Within GGA-PBEsol, Ag2Cd2InGa in Pm (under biaxial strain of +1.2% in the (001) plane) is found to have a volume of 19.5 Å³ per atom. Within rVV10, Si2H4O2SSe in Pc (pressurized to 2 GPa) is found to have a volume of 13.2 Å³ per atom. cesium silver bismuth bromide double perovskite (pressurized to 1.5 GPa) was studied in r2SCAN+D3(BJ), where its volume equals 34.0 Å³ per atom. Within r²SCAN, RhSn2 in Cmce (under biaxial strain of -1% in the (010) plane) is found to have a volume of 20.3 Å³ per atom. In the lab, unstrained RhSn2 (I4/mcm) shows a volume of 19.37 Å³/atom (diffraction). Pt5O8 in F-43m was studied in PET-OMat-S (machine-learned potential), where its volume equals 14.0 Å³ per atom. Cs2Ba2PAs in P4mm was studied in HSE06, where its volume equals 44.6 Å³ per atom. Hf2PdN in Cmcm was studied in MACE-MPA-0 (machine-learned potential), where its volume equals 14.9 Å³ per atom. Within rev-vdW-DF2, Ga5Al3TeSe7 in P3m1 (pressurized to 6 GPa) is found to have a volume of 22.5 Å³ per atom. Within r²SCAN, Rb3KIn4Bi4H4 in R3m is found to have a volume of 32.0 Å³ per atom. Within MS1, PbSrSTe in R3m is found to have a volume of 32.0 Å³ per atom. Within vdW-DF-cx, O2BrF in Cc (pressurized to 1 GPa) is found to have a volume of 14.1 Å³ per atom. Within r²SCAN, La3Li2Sn2 in Immm (under biaxial strain of -1.2% in the (001) plane) is found to have a volume of 29.3 Å³ per atom. BaCu in Pnma was studied in GGA-PBEsol, where its volume equals 30.5 Å³ per atom. Nb2Mn3Al in P4/mmm was studied in PET-OMat-S (machine-learned potential), where its volume equals 14.0 Å³ per atom. tetragonal SrCuO2 (under biaxial strain of -2.4% in the (100) plane) was studied in HSE06, where its volume equals 12.8 Å³ per atom. InSe (indium monoselenide) in I4/mmm was studied in PET-OMat-S (machine-learned potential), where its volume equals 25.7 Å³ per atom.